crystal, space group, system, measured, method, average volume per atom [Å3/atom]
SnSiO4, I41md, -, -, DFT (PBEsol), 10.0
ordered In0.25Al0.75P, #215, -, -, optB88-vdW, 22.5
2H delafossite silver aluminum oxide, -, -, volume 11.09 Å³/atom (diffraction), PET-OMat-S (machine-learned potential), 11.4
φ-AgIn2, I4/mcm, -, volume 22.17 Å³/atom (diffraction), r2SCAN meta-GGA, 22.5
δ-titanium dihydride, #225, pressurized to 4 GPa, TiH2 (Fm-3m) at ambient pressure: volume 7.25 Å³/atom (diffraction), PET-OMAD-S (machine-learned potential), 6.8
AgMo, Cmme, -, -, PET-MAD-S 1.6 (machine-learned potential), 16.6
rhombohedral LaAlO3, R-3c, -, volume 11.05 Å³/atom (diffraction), DFT (PBEsol), 10.8
bcc hafnium, -, -, Hf (P63/mmc): volume 22.35 Å³/atom (diffraction), DFT (PBEsol), 21.2
cubic gallium(III) phosphide, -, pressurized to 2 GPa, GaP (F-43m) at ambient pressure: volume 20.24 Å³/atom (diffraction), GFN1-xTB (tight binding), 21.9
C, R-3m, -4.5% biaxial strain in the (0001) plane, unstrained C (Fd-3m): volume 5.67 Å³/atom (diffraction), r2SCAN+rVV10, 8.0
magnesium silicide, #225, -2.4% strain applied along the [111] axis, unstrained Mg2Si (Fm-3m): volume 21.34 Å³/atom (diffraction), DFT (PBEsol), 20.8
beta-lead(II) fluoride, -, pressurized to 20 GPa, PbF2 (Fm-3m) at ambient pressure: volume 18.02 Å³/atom (diffraction), DFT-LDA, 13.9
B2 ScRu, -, -1% biaxial strain parallel to (001), unstrained ScRu (Pm-3m): volume 16.43 Å³/atom (diffraction), DFT (PBE), 16.4
purple plague (AuAl2), Fm-3m, -1% biaxial strain in the (001) plane, unstrained AuAl2 (Fm-3m): volume 18.00 Å³/atom (diffraction), DFT-LDA, 17.5
ordered Si0.5Ge0.5, #187, -, -, r2SCAN meta-GGA, 21.3
cubic perovskite YRh3B, -, -, volume 14.44 Å³/atom (diffraction), MS2, 14.5